Bi2Ge3Se6 in #12 was studied in r2SCAN+D4, where its shear elastic modulus equals 16 GPa and its elastic modulus equals 38 GPa. CuAu5 in Imm2 was studied in DFT-r2SCAN, where its net spin moment equals 0.00 μ_B/atom. Within DFT-r2SCAN, lenaite (AgFeS2) is found to have a calculated band gap of 0.77 eV. In the lab, AgFeS2 (I-42d) shows a band gap of 0.88 eV (nanostructure, optical measurements on nanowire ensembles). Within r2SCAN+rVV10, Ba6SnO2 in C2/m is found to have a sliding energy barrier of 5.77 meV/Å² and a sliding energy barrier (higher value if there are two interlayer gaps) of 5.77 meV/Å². Within r2SCAN+rVV10, Sr2LaIn5As6 in #156 is found to have a calculated lowest direct bandgap of 0.31 eV. Within DFT-r2SCAN, AgF2 in #36 is found to have a density ρ of 5.32 g/cm3, a ΔE vs. competing phases of 111 meV/atom and a cohesion energy of 2.76 eV atom⁻¹. When AgF2 (orthorhombic, Pbca) is measured, the density is 5.942 g/cm³. Within r2SCAN+rVV10, Mo3SiAs3 in #176 is found to have a shear elastic modulus of 55 GPa and an elastic modulus of 142 GPa. alpha-Hg was studied in r2SCAN+rVV10, where its density ρ equals 13.37 g/cm3, its cohesion energy equals 0.74 eV atom⁻¹ and its N(EF) equals 0.293 per eV per atom. Experimentally, it has a density of 14.2 g/cm³ (solid, solid) and a cohesive energy of 0.694 eV per atom (solid). Within DFT-r2SCAN, TaMo2C3 in P-62m is found to have a net spin moment of 0.00 μ_B/atom. Co21Cu6Al25Ge2 in #47 was studied in DFT-r2SCAN, where its mean atomic volume equals 11.8 A^3/atom. Within DFT-PBEsol, Pd5ZnI in P4/mmm is found to have a shear elastic modulus of 35 GPa and an elastic modulus of 97 GPa. Within the study of adsorption in HSE06 (starting from r2SCAN's structures), a (01-12)-oriented Fe2Mo3O12 surface in #148 (slab: large) is found to have an adsorption energy E_ads of OH calculated with the HSE06 hybrid functional of 2.49 eV.